First-principles data

compound, symmetry, system, method, volume [Å³/atom], lab value
LiNbO3, R3, no spin, r2SCAN, 11.2, "LiNbO3 (R3c): volume = 10.62 Å³/atom (300 K, diffraction)"
Ta2Pd5Pt5, C2/m, -, r2SCAN, 15.3, -
Rb3Ge4, Immm, -, r2SCAN, 33.4, -
Bi4As2Se3, P-3m1, -, r2SCAN, 29.6, -
Heusler Cu2MnIn, -, -, r2SCAN, 14.7, volume = 14.80 Å³/atom (diffraction)
SiSe, Cmc21, -, HSE06+D3, 23.2, -
Cu5Al, C2/m, -, r2SCAN, 11.8, -
La12Bi3NbO28, P2/m, spin polarisation off, r²SCANh, 15.7, -
TlScO2, Pmmn, -, rev-vdW-DF2, 16.6, -
Sc6SbS5, C2/m, -, r²SCAN+rVV10, 18.8, -
Ba3NiO4, R-3c, -, HSEsol, 17.8, -
Ca7Cu16ZnS16, C2, -, r2SCAN, 16.9, -
RuBe4Cd3Sn8P16, I-4, -, r2SCAN, 22.1, -
BaSrCaMoO6, F-43m, -, r²SCAN+rVV10, 14.3, -
Pb2ZrSe4, Pbam, -, r²SCAN+rVV10, 28.0, -
Be15Ge16SbP32, P-4, -, HSE06, 17.8, -